Simulation summary

Within DFT-PBEsol, ZnN₂O₆ [Pa-3] (-1.5% biaxial strain in the (110) plane) is found to have a volume of 11.5 Å³ per atom.
In the lab, CaMg2Bi2 (P-3m1) shows a volume of 29.57 Å³/atom (173 K, diffraction). intermetallic CaMg₂Bi₂ [P-3m1] was studied in SevenNet-l3i5 (machine-learned potential), where its volume equals 30.8 Å³ per atom.
Within DFT-PBEsol, KLaTi2O6 [P4/mmm] (+1.2% biaxial strain in the (001) plane) is found to have a strain normal to the (001) plane of -0.795 %.
In experiments on unstrained Co3S4 (linnaeite, Fd-3m), the density is 4.8 g/cm³. Within DFT-PBE, thiospinel Co₃S₄ (-2% biaxial strain in the (001) plane) is found to have a density of 5.167 g/cm³, a mean distance to the nearest neighbour of 2.147 Å, a shortest distance from S to its first shell of neighbours of 2.112 Å, a longest distance from S to its first shell of neighbours of 2.257 Å and a strain normal to the (001) plane of 1.914 %.
Within DFT-PBE, Sc3AlN4 [Pm-3m] is found to have a shear modulus (Hill average) of 158.7 GPa, a Young's modulus (Hill average) of 378.0 GPa, an elastic constant C11 of 381.4 GPa, an elastic constant C12 of 115.0 GPa and an elastic constant C44 of 178.5 GPa.
As measured, RuSi (phase not stated) has a formation enthalpy of -67 kJ/mol (298 K). Within PET-OMat-S (machine-learned potential), RuSi [P63/mmc] is found to have a formation energy of -0.39 eV per atom.
Within DFT-PBEsol, the calcium aluminum zirconium oxide CaAl₂ZrO₆ [R32] (remark: doubtful: it includes the strain energy of another functional's geometry) is found to have a formation energy of -3.25 eV per atom.
CoB₂O₄F [P3₂] was studied in DFT-r2SCAN, where its largest spin moment on one atom equals 1.830 μB.
the cadmium magnesium telluride CdMgTe₂ [P3m1] was studied in PBE0@PBE, where its calculated smallest direct gap equals 2.644 eV.
Within DFT-PBEsol, the yttrium aluminum oxide YAlO₃ [R32] (-2% uniaxial strain along [0001]) is found to have a calculated smallest direct gap of 4.047 eV.
Within DFT-PBE, the strontium ruthenium tin oxide Sr₂RuSnO₆ [I4/m] (+0.75% uniaxial strain along [110]) (remark: not the ground state) is found to have a density of states within about 0.2 eV of the Fermi level of 0.401 states/eV per atom, a spin polarisation near the Fermi level of -99.59 %, a largest spin moment on one atom of 1.415 μB, an energy relative to the unstrained cell of 0.259 meV/atom and a uniaxial stress, positive in tension of 1.383 GPa.
omega-Ti was studied in MEAM (force field) (remark: without LO-TO splitting), where its highest zone-center phonon frequency equals 254 cm⁻¹.
Within DFT-r2SCAN, the magnesium telluride MgTe [Fm-3m] is found to have a bulk modulus of 50 GPa.
I₂O₅ [P2₁/c] (+3% biaxial strain in the (010) plane) was studied in vdW-DF-C09, where its hole mass (harmonic mean over directions) equals 4.870 m_e.
intermetallic MnTl₃Al₂ [P321] was studied in DFT-PBE, where its net magnetic moment equals 0.00 μB per atom.
GeSi₇ [Pm] (+4.5% shear strain between [010] and [100]) was studied in DFT-PBEsol (remark: without LO-TO splitting), where its highest zone-center phonon frequency equals 499 cm⁻¹.
NaCl-type FeN was studied in MACE-MPA-0 (machine-learned potential) (remark: not the ground state), where its longitudinal speed of sound in a polycrystal equals 4.803 km/s, its transverse speed of sound in a polycrystal equals 2.788 km/s and its elastic Debye temperature equals 450.7 K.
InAl6Sb5As2 [Imm2] was studied in optB88-vdW (remark: doubtful: it includes the strain energy of another functional's geometry), where its formation energy equals -0.30 eV per atom.
rock-salt ScN (-2.4% uniaxial strain along [110]) was studied in DFT (LDA), where its density of states within about 0.2 eV of the Fermi level equals 0.039 states/eV per atom, its energy relative to the unstrained cell equals 8.706 meV/atom and its uniaxial stress, positive in tension equals -10.54 GPa.
TiIrO4 [Pmmm] (-1% uniaxial strain along [010]) was studied in DFT-PBE, where its density of states within about 0.4 eV of the Fermi level equals 0.253 states/eV per atom, its energy relative to the unstrained cell equals 1.547 meV/atom and its uniaxial stress, positive in tension equals -4.308 GPa.
Within DFT-PBEsol, tetragonal BaTiO₃ is found to have a lowest optical phonon at the zone centre (negative if imaginary) of -110.6 cm⁻¹.
When Ba2FeMoO6 (Fm-3m) at ambient pressure is measured, the saturation moment per atom is 0.37 μB (polycrystal, 8 K, SQUID magnetometry). cubic double perovskite Ba₂FeMoO₆ (at 6 GPa) was studied in DFT-PBEsol, where its net magnetic moment equals 0.40 μB per atom.
EuPr2S4 [I-42d] was studied in PBE+U, where its volume equals 23.6 Å³ per atom.
intermetallic CoPdNi₂ [C2/m] (+2% uniaxial strain along [100], other dimensions held) was studied in DFT-PBE, where its density of states within about 0.2 eV of the Fermi level equals 1.283 states/eV per atom, its mean Fermi velocity equals 2.517 10⁵ m/s, its spin polarisation near the Fermi level equals -76.26 %, its largest spin moment on one atom equals 1.854 μB, its energy relative to the unstrained cell equals 4.491 meV/atom and its uniaxial stress, positive in tension equals 6.102 GPa.
LaLuFe2O6 [R32] was studied in DFT-r2SCAN (remark: doubtful: it includes the strain energy of another functional's geometry), where its formation energy equals -2.64 eV per atom.
the gallium aluminum nitride GaAl₂N₃ [Cm] (Cm order with 44% unlike pairs) was studied in DFT-PBE, where its lattice constant a equals 11.58 Å, its lattice constant b equals 3.157 Å, its lattice constant c equals 7.477 Å, its density equals 4.166 g/cm³, its mean distance to the nearest neighbour equals 1.913 Å and its β of the conventional cell equals 104.9 °.
Zn₇SSe₆ [Imm2] was studied in Stillinger-Weber (force field), where its volume equals 22.4 Å³ per atom.
Ge₂SbGaTe₅ [P3m1] (P3m1 order with 10% unlike pairs) was studied in DFT (LDA) (remark: doubtful: the average over energy may be far from the value at the Fermi level itself, and can even change the other way), where its density of states within about 0.4 eV of the Fermi level equals 0.371 states/eV per atom.
RbBa₄Sb₃O [I4/mcm] (+1% biaxial strain in the (001) plane) was studied in DFT-PBE, where its energy relative to the unstrained cell equals 1.010 meV/atom and its mean in-plane stress, positive in tension equals 0.463 GPa.
Within rVV10, WSeTe [Cm] (+0.8% biaxial strain in the (001) plane) is found to have a longest distance from Te to its first shell of neighbours of 2.767 Å and a strain normal to the (001) plane of -0.318 %.
the sodium manganese nickel fluoride Na₂MnNiF₇ [Imma] was studied in PBE+U, where its net magnetic moment equals 0.18 μB per atom.
Within DFT-PBEsol, CaMnFeP2 [I-4m2] is found to have a formation energy of -0.90 eV per atom.